{"compound": "SrAl2O4", "space_group": "Fd-3m", "method": "DFT-LDA", "calculated band gap [eV]": 3.2, "experimental value": "SrAl2O4 (P21): band gap = 6.5 eV"}
{"compound": "ordered KMg0.5Cd0.5As", "space_group": "P-4m2", "method": "HSE06 hybrid DFT", "calculated smallest direct gap [eV]": 1.311}
{"compound": "SnSi5", "space_group": "I-4m2", "method": "PET-OMAD-S (machine-learned potential)", "bulk modulus [GPa]": 76}
{"compound": "ordered Ga0.25In0.75As", "space_group": "P2/m", "system": "at 1.5 GPa", "method": "HSEsol", "density of states within about 0.2 eV of the Fermi level [states/eV per atom]": 0.269}